{"formula": "tetragonal Ga5Mn2", "sg": "P4/mbm", "case": "(110) biaxial strain, ε = +1.2%", "xc": "DFT-PBEsol", "atomic volume [Å³ per atom]": 14.4, "measured": "unstrained Ga5Mn2 (P4/mbm): volume = 15.19 Å³/atom (293 K, diffraction)"}
{"formula": "NiPtBi3", "sg": "P21/m", "case": "at 6 GPa", "xc": "PET-OMAD-S (machine-learned potential)", "atomic volume [Å³ per atom]": 21.4}